Computed values

compound, symmetry, case, measured, method, remark, result
gallium monoarsenide (GaAs), -, "substitutional ruthenium on the gallium site, 1 in 16", -, r²SCAN, -, energy of substitution 2.26 eV
La2Ru5Si4, "Fmmm, no. 69", "neutral silicon interstitial, 33-atom cell", -, r²SCAN, -, maximum displacement of a host atom from its unrelaxed position 0.588 Å
FeCoNi, "P4/mmm, no. 123", -, "FeCoNi (alloy, Fm-3m): bulk modulus 177 GPa (from single-crystal sound velocities)", MEAM (force field), -, bulk modulus K 196 GPa
Ir3Ni, P4/mmm, -, -, r2SCAN+rVV10, -, ΔE_f 0.03 eV per atom
wurtzite-derived Zn2PN3, -, "substitutional platinum on the zinc site, 1 in 12", "Zn2PN3 (Cmc21): optical gap 3.7 eV (at an unstated temperature, by diffuse reflectance spectroscopy, on a powder)", HSE06, -, computed largest energy gap near the Fermi level 1.881 eV; computed electronic gap between occupied and empty levels 1.881 eV
HfTiS4, "Imma, no. 74", -, -, r²SCAN, -, volume per atom 21.4 A^3/atom
IrCoPtAl, P4mm, -, -, r²SCAN, -, volume per atom 13.6 A^3/atom
PH4I, "P4/nmm, no. 129", -, formation enthalpy -69.8 kJ/mol (298 K), r2SCAN+D4, doubtful: it includes the strain energy of another functional's geometry, ΔE_f -0.21 eV per atom
HfTaGe, "I4/mmm, no. 139", -, -, r2SCAN+D3(BJ)-ATM, -, volume per atom 18.1 A^3/atom
HfNiCuIn, "P-3m1, no. 164", "neutral nickel-on-copper antisite defect, 32-atom cell", -, r²SCAN, -, average outward movement of the atoms coordinating the defect site -0.025 Å; maximum displacement of a host atom from its unrelaxed position 0.099 Å
Ru5AuGa6, "Immm, no. 71", "(001) facet, 12.7 Å film", -, PBEsol, -, WF 4.88 eV
HfZnAl2, "P4/mmm, no. 123", "substitutional cadmium on the zinc site, 1 in 8", -, PBEsol, -, N(E) within ~0.4 eV of E_F 0.264 states/eV per atom